[revPBE] AlN [F-43m], (110) surface, 10.8 Å film: calculated band gap E_g = 2.66 eV [measured: bulk AlN (zincblende, F-43m): band gap = 5.34 eV]
[PBE+D3(BJ)] MnCo2O6 [C2/m], 2D sheet, thickness of 2 layers: magnetization M = 0.49 μB per atom
[HSE06] β-HgS, (110) surface plane, film 16.6 angstroms in thickness: calculated band gap E_g = 1.07 eV [measured: HgS (F-43m): optical gap = 0.54 eV (film, absorption edge from transmission and reflection)]
[PBE+D3(BJ)] InSbTe3 [R3m] (remark: doubtful): D(E) averaged from about 0.2 eV below to about 0.2 eV above E_F = 0.170 states/eV per atom
[GFN1-xTB (tight binding)] SnGe7Si4 [P3m1]: VRH shear modulus G = 26.24 GPa, Hill-averaged Young's modulus = 70.18 GPa, second-order elastic constant C11 = 104.7 GPa, second-order elastic constant C12 = 57.74 GPa, second-order elastic constant C13 = 46.44 GPa, second-order elastic constant C33 = 137.3 GPa
[PBEsol] VSb2 [I4/mcm], (101) surface, 4.2 Å film: calculated band gap E_g = 0.00 eV
[PBE] Ni3TeO6 [R3], Fe substituting for Ni (site 3 of 3), 1 in 12: length of lattice vector a = 5.152 Å, unit-cell parameter c = 14.01 Å, average bond length at the dopant site (6 nearest neighbors) = 2.089 Å, atomic volume change ΔΩ/Ω_0 = 0.691 %
[PBEsol] CsRbCu2O4 [Amm2], (010) surface plane, film 5.1 angstroms in thickness: mean NN distance = 2.047 Å, distance between the top and bottom atomic planes of the slab = 3.558 Å, minimum interatomic distance = 1.820 Å